DFT results

We ran r²SCAN+rVV10 on Tl₄YCl₇ (thallium yttrium chloride) (C2/m) and found that its energy offset between the first and second valence bands is 0.26 eV.

When Mn4Nb2O9 (Cc) is calculated with r²SCAN+U shifted to the HSE06 gap, the direct optical absorption onset E_onset at 1 μm⁻¹ is 3.47 eV, the theoretical absorption edge offset above E_g is 0.06 eV, the direct optical absorption onset E_onset at 10 μm⁻¹ is 3.70 eV, the α_dir(589 nm) is 0.00 per μm and the maximum theoretical PV efficiency for a 0.5-micrometer-thick absorber (direct absorption only) is 1.4 %.

When Sr2BiMnSe5 (Cmc21) is calculated with r²SCAN+rVV10, the manganese site moment is 3.81 μ_B.

When NaLiLu₂F₈ (sodium lithium lutetium fluoride) (Cmcm) is calculated with DFT (r2SCAN), the volume is 12.1 Å^3/atom.

When Co₃Si (cobalt silicide) (Fm3̄m) is calculated with DFT (r2SCAN) (remark: metallic, and in good metals electrons carry most of the heat), the K/G is 2.20, the longitudinal sound velocity is 6.73 km/s, the shear sound velocity is 3.58 km/s, the Debye sound velocity v_D is 4.00 km/s, the Debye temperature θ_D is 542 K and the minimum lattice thermal conductivity κ_min is 1.6 W/m·K.

We ran hybrid DFT (HSE06) on Cs₃Pb₂Cl₉ (cesium lead chloride) (P3̄m1) and found that its theoretical band gap is 0.00 eV.

We ran DFT (r2SCAN) on Sn3B3O7F (Pna21) and found that its bulk modulus is 27 GPa.

We ran r²SCAN+rVV10 on rock-salt strontium telluride and found that its bulk modulus is 37 GPa. When SrTe (Fm-3m) is measured, the bulk modulus is 40 GPa (powder, high-pressure X-ray diffraction).

We ran r²SCAN+U on SrCoWO₆ (strontium cobalt tungsten oxide) (C2) and found that its average cobalt spin moment with its induced spin polarisation included is 1 μ_B.

When Mg4AuSn2 (Cmmm) is calculated with DFT (r2SCAN), the Im ε_inter at ħω = 3 eV is 14 and the Im ε_inter at ħω = 5 eV is 3.1.

When FePS (Pmn2₁) is calculated with DFT (r2SCAN), the bulk modulus is 150 GPa.

We ran DFT (r2SCAN) on Ta₃AlB₄ (tantalum aluminum boride) (Pmmm) and found that its mean atoms-in-molecules (AIM) charge on Ta is 1.03 e, its mean atoms-in-molecules (AIM) charge on Al is 1.22 e and its mean atoms-in-molecules (AIM) charge on B is -1.07 e.

We ran DFT (r2SCAN) on Ti₂Rh₃Ge (titanium rhodium germanide) (Cmmm) and found that its first-neighbor distance r(Ti–Rh) is 2.65 Å and its first-neighbor distance r(Rh–Ge) is 2.68 Å.

We ran DFT (r2SCAN) on CuAuSi (F-43m) and found that its CIELAB lightness L* is 94, its CIE 1976 a* coordinate is -8, its CIE 1976 b* coordinate is 47 and its CIE 1976 a,b chroma is 48.

When CrSnSe3 (R-3) is calculated with DFT (r2SCAN), the plasma energy is 1.81 eV, the v_F,rms is 2.74 ×10⁵ m/s, the ρ_0 × λ is 45.8 ×10⁻¹⁶ Ω m², the smallest intraband plasma frequency is 1.67 eV, the ω_p,max is 1.87 eV and the ρ × λ (best axis) is 43.3 ×10⁻¹⁶ Ω m².

When Sr4TiN4 (P-1) is calculated with DFT (r2SCAN), the m_e* at 22° from [101̄] is 0.40 m0, the electron effective mass m* along a direction tilted 25° from the reciprocal axis b* is 0.56 m0 and the m_e* at 9° from [111] is 0.75 m0.